{"formula": "Sr2Pd6BSi", "sg": "C2/m, monoclinic", "case": "neutral H in an interstitial position, 30-atom cell", "xc": "hybrid DFT (HSE06)", "density of states within about 0.4 eV of the Fermi level [states/eV per atom]": 0.312}
{"formula": "Sc2Co3CuAu3", "sg": "Cm, monoclinic", "xc": "DFT (PBEsol)", "energy of formation [eV per atom]": -0.38}
{"formula": "niobium oxide tribromide (NbOBr3)", "sg": "P-42_1m, tetragonal", "xc": "r²SCAN+D3(BJ)", "lattice constant a [Å]": 11.64, "lattice constant c [Å]": 3.893, "experiment": "a = 11.636, c = 3.953 Å (X-ray diffraction)"}
{"formula": "Y4C5", "sg": "Pbam", "xc": "HISS", "density of states within about 0.4 eV of the Fermi level [states/eV per atom]": 0.265}
{"formula": "AcMnOTe2", "sg": "C2/m, monoclinic", "case": "neutral interstitial Ac, 30-atom cell", "xc": "DFT (r2SCAN)", "remark": "not the ground state", "density of states within about 0.4 eV of the Fermi level [states/eV per atom]": 0.206, "spin polarisation near the Fermi level [%]": 85.44, "net spin moment of the cell [μB]": 27, "largest spin moment on one atom [μB]": 4.158}
{"formula": "RuRh2", "sg": "P-3m1, trigonal", "case": "(11-20) surface plane, 4.0 Å film", "xc": "PET-MAD-S 1.6 (machine-learned potential)", "surface energy [J/m²]": 2.68}
{"formula": "Ni5Ga2Sb", "sg": "I4/mmm, tetragonal", "case": "(100) surface plane, 5.6 Å film", "xc": "r²SCAN+rVV10", "work function [eV]": 4.72}
{"formula": "Mn4FeNi3Ge4", "sg": "Imm2", "xc": "hybrid DFT (HSE06)", "net moment [μB per atom]": 1.43}
{"formula": "Ta2NbP", "case": "(010) film, about 14 Å thick (on the ordered crystal's own axes), with V for the outermost Nb", "xc": "DFT (PBEsol)", "work function [eV]": 4.61}
{"formula": "Ca3InN3", "sg": "Cmcm", "case": "neutral N interstitial, 28-atom cell, from the pure elements", "xc": "WC", "remark": "doubtful: it includes the strain energy of another functional's geometry", "defect formation energy [eV]": 0.76}
{"formula": "tetragonal caesium pertechnetate", "case": "(001) surface plane, 10.4 Å film", "xc": "DFT (PBEsol)", "ionization potential [eV]": 7.42}
{"formula": "Mg3YCu3", "sg": "P6_3/m, hexagonal", "case": "(0001) surface plane, 4.4 Å film", "xc": "hybrid DFT (HSE06)", "work function [eV]": 3.92}
{"formula": "hcp nickel", "sg": "P6_3/mmc, hexagonal", "case": "substitutional Mn impurity, 1 in 36", "xc": "DFT (PBEsol)", "substitution energy [eV]": -0.33}
{"formula": "FeAs2O", "sg": "Pmc2_1, orthorhombic", "case": "neutral O vacancy, 32-atom cell, from the pure elements", "xc": "rVV10", "defect formation energy [eV]": 2.56}
{"formula": "CaMgGa2Al", "case": "(100) film, about 11 Å thick, with Ge for the outermost Al", "xc": "HISS", "theoretical band gap [eV]": 0.00}
{"formula": "BaCaPt2Ga2", "sg": "P-3m1", "case": "(11-20) surface, 6.6 Å film", "xc": "DFT (PBEsol)", "remark": "doubtful", "density of states within about 0.2 eV of the Fermi level [states/eV per atom]": 0.594}
{"formula": "IrCuZnGa", "case": "(100) film, about 10 Å thick, with Au for the outermost Cu", "xc": "HSEsol", "theoretical band gap [eV]": 0.00}
{"formula": "PtPdNi2", "sg": "R3m, rhombohedral", "case": "(11-20) surface plane, 4.0 Å film", "xc": "EAM (force field)", "surface energy [J/m²]": 2.24}
{"formula": "Y2IrNi", "sg": "P2_1/m, monoclinic", "case": "(010) surface plane, 6.1 Å film", "xc": "HISS+SOC", "theoretical band gap [eV]": 0.00}
{"formula": "Au14ZnIn", "sg": "P4/mmm, tetragonal", "xc": "r²SCAN+SOC", "density of states within about 0.4 eV of the Fermi level [states/eV per atom]": 0.316}
{"formula": "Hf6FeNi", "sg": "C2/m, monoclinic", "case": "neutral Fe vacancy, 32-atom cell, from the pure elements", "xc": "r²SCAN+rVV10", "defect formation energy [eV]": 0.75}
{"formula": "Hf2TiN3", "sg": "P2_1/m, monoclinic", "case": "(100) surface plane, 10.8 Å film", "xc": "DFT (PBEsol)", "work function [eV]": 3.97}
{"formula": "PtNi4", "sg": "I4/m", "case": "(110) surface, 8.0 Å film", "xc": "DFT (PBEsol)", "density of states within about 0.2 eV of the Fermi level [states/eV per atom]": 1.658, "spin polarisation near the Fermi level [%]": -68.83, "largest spin moment on one atom [μB]": 0.791}
{"formula": "Ti4InGeC2", "sg": "P-6m2, hexagonal", "case": "neutral In vacancy, 32-atom cell, from the pure elements", "xc": "DFT (r2SCAN)", "defect formation energy [eV]": 2.46}
{"formula": "Rb2ZnGe", "sg": "Cmcm, orthorhombic", "case": "neutral Ge vacancy, 32-atom cell, from the pure elements", "xc": "DFT (r2SCAN)", "defect formation energy [eV]": 2.23}
{"formula": "Cd7Se3Te4", "sg": "R3m, rhombohedral", "case": "Sb-on-Se substitution (site 1 of 3), 1 in 9", "xc": "DFT (r2SCAN)", "lattice constant a [Å]": 4.524, "lattice constant c [Å]": 77.41, "mean distance from the doped site to its 4 nearest neighbours [Å]": 2.774, "change in volume per atom [%]": 0.802}
{"formula": "Ti4Rh4AsP3", "sg": "P-43m, cubic", "xc": "DFT (PBEsol)", "birefringence (extraordinary less ordinary index)": 0.000}
{"formula": "Li2PbGeCl6", "sg": "R3, rhombohedral", "case": "neutral antisite Ge on the Li sublattice (site 2 of 2), 40-atom cell, from the pure elements", "xc": "DFT (PBEsol)", "defect formation energy [eV]": 4.69}
{"formula": "ordered PbS0.5Se0.5", "sg": "P4/nmm, tetragonal", "xc": "DFT-LDA", "remark": "doubtful: it includes the strain energy of another functional's geometry", "energy of formation [eV per atom]": -0.55}
{"formula": "Hf2ZrNi4Ge2Si2", "sg": "Imm2, orthorhombic", "xc": "AM05", "density of states within about 0.4 eV of the Fermi level [states/eV per atom]": 0.392}
{"formula": "diantimony trisulfide (Sb2S3)", "case": "sheet", "xc": "hybrid DFT (HSE06)", "ionization potential [eV]": 5.35}
{"formula": "MgAl2O4", "sg": "Cmcm", "case": "H substituting for O (next to 4 Al), 1 in 40", "xc": "hybrid DFT (HSE06)", "substitution energy [eV]": 7.75}